First-principles data

When the (11-20) facet of trigonal S3SeZn4 in P3m1 (5.7 Å thick film) is calculated with revPBE, the theoretical band-gap energy is 2.73 eV. When the (11-20) surface of PbHCl in P63/mmc (5.9 Å film) is calculated with DFT-PBEsol, the theoretical band-gap energy is 0.54 eV. We ran rev-vdW-DF2 on rhombohedral Cl6GeHf in R-3m and found that its theoretical band-gap energy is 2.98 eV. Experiment gives bulk AsGa (phase not stated) a band gap of 1.4 eV (cesiated surface). We ran GLLB-SC on the (11-20) facet of wurtzite AsGa (12.2 Å thick film) and found that its theoretical band-gap energy is 1.72 eV. We ran DFT-PBEsol on the (11-20) facet of rhombohedral CdHgSSe in R3m (6.4 Å thick film) and found that its theoretical band-gap energy is 1.11 eV. We ran DFT (LDA) on the (11-20) facet of rhombohedral Pb5S4Se in R-3m (4.2 Å thick film) and found that its theoretical band-gap energy is 1.62 eV. As measured, CdCl2 (R-3m) has a band gap of 6.4 eV (single crystal, near-normal-incidence reflectance). When rhombohedral CdCl2 in R-3m is calculated with DFT (LDA), the theoretical band-gap energy is 3.08 eV. When monoclinic MoSSe4Te3Ti3 in Pm is calculated with DFT (LDA), the theoretical band-gap energy is 0.00 eV. When rhombohedral BiLi4Nb2O12Ta in R3 is calculated with DFT-r2SCAN, the theoretical band-gap energy is 2.34 eV. In the lab, InSb (zincblende, F-43m) shows a band gap of 0.17 eV (300 K). We ran r²SCAN+SOC on beta-tin-type InSb and found that its theoretical band-gap energy is 0.00 eV. When the (11-20) facet of rhombohedral N2SiZn in R3m (9.3 Å thick film) is calculated with DFT-PBE, the theoretical band-gap energy is 1.16 eV. As measured, bulk PbSe0.5Te0.5 (alloy, Fm-3m) has a band gap of 0.3 eV (300 K, optical gap). When the (11-20) facet of rhombohedral Pb2SeTe in R-3m (8.9 Å thick film) is calculated with DFT-PBE, the theoretical band-gap energy is 0.95 eV. When the (10-10) facet of hexagonal Br5Mg4P in P-62m (20.4 Å thick film) is calculated with r²SCAN+rVV10, the theoretical band-gap energy is 2.69 eV. We ran DFT-r2SCAN on rhombohedral CNNbZr in R3m and found that its theoretical band-gap energy is 0.00 eV. When rhombohedral AsSb3 in R-3m is calculated with HSEsol, the theoretical band-gap energy is 0.00 eV. When the (001) facet of tetragonal AsNa3S4 in P-42_1c (10.8 Å thick film) is calculated with rev-vdW-DF2, the theoretical band-gap energy is 1.71 eV. We ran HSE06@PBE on the (100) facet of monoclinic GeN2OSi in P2_1 (14.5 Å thick film) and found that its theoretical band-gap energy is 4.26 eV. In experiments on bulk ZnO (phase not stated), the band gap is 3.37 eV (direct, bulk, approximate). When the (001) surface of rock-salt ZnO in Fm-3m (12.8 Å film) is calculated with HSE06@PBE, the theoretical band-gap energy is 2.55 eV. In experiments on bulk Sb2Se3 (Pnma), the band gap is 1.2 eV (300 K). We ran PBE0@PBE on a sheet of Sb2Se3 in Pnma (2 layers) and found that its theoretical band-gap energy is 1.80 eV. When the (110) facet of tetragonal AlCoCuTi in P4mm (7.9 Å thick film) is calculated with RPBE, the theoretical band-gap energy is 0.00 eV. In experiments on AgInO2 (R-3m), the band gap is 1.92 eV (α, delafossite). When delafossite AgInO2 in R-3m is calculated with DFT-HSE06, the theoretical band-gap energy is 1.63 eV. Experiment gives Al0.5In0.5N (alloy, wurtzite, P63mc) an optical gap of 2.56 eV (film, sputtered on sapphire, degenerate n-type 10^20-10^21 cm-3, Burstein-Moss shifted). We ran GW (G0W0 from PBEsol) on orthorhombic AlInN2 in Pmn2_1 and found that its theoretical band-gap energy is 1.99 eV. We ran DFT-PBEsol on a slab model of the (101) surface of As2Ni2Sr (approximately 8 Å thick, indexed in the unit cell of the ordered structure) and found that its theoretical band-gap energy is 0.00 eV. When a 2D sheet of Mn2PSbSe6 is calculated with HSEsol, the theoretical band-gap energy is 0.00 eV. In experiments on bulk HfO2 (monoclinic, P21/c), the band gap is 6.0 eV (approximate). When the (100) surface of HfO2 in P42/nmc (5.3 Å film) is calculated with HSE06@PBE, the theoretical band-gap energy is 4.12 eV. When the (100) facet of D023-Ga3Zr (10.0 Å thick film) is calculated with WC, the theoretical band-gap energy is 0.00 eV. When the (11-20) facet of trigonal BrCd2ClH2O2 in P3m1 (5.5 Å thick film) is calculated with DFT-HSE06, the theoretical band-gap energy is 4.19 eV. When the (11-20) facet of trigonal AsB3PSb in P3m1 (6.8 Å thick film) is calculated with PBE0@PBE, the theoretical band-gap energy is 1.60 eV. We ran HSE06@PBE on trigonal Ba2OS in P3m1 and found that its theoretical band-gap energy is 3.40 eV. We ran DFT-PBEsol on the (110) facet of tetragonal FeNi in P4/mmm (5.1 Å thick film) and found that its theoretical band-gap energy is 0.00 eV. We ran DFT-r2SCAN on the (10-10) facet of AlCZr2 MAX phase in P6_3/mmc (8.5 Å thick film) and found that its theoretical band-gap energy is 0.00 eV. In experiments on bulk Se2Ta (2H, P63/mmc), the band gap is 0 eV (a metal, no gap). When a 2D sheet of 6R-Se2Ta in R3m (4-layer) is calculated with PBE+D3(BJ), the theoretical band-gap energy is 0.00 eV.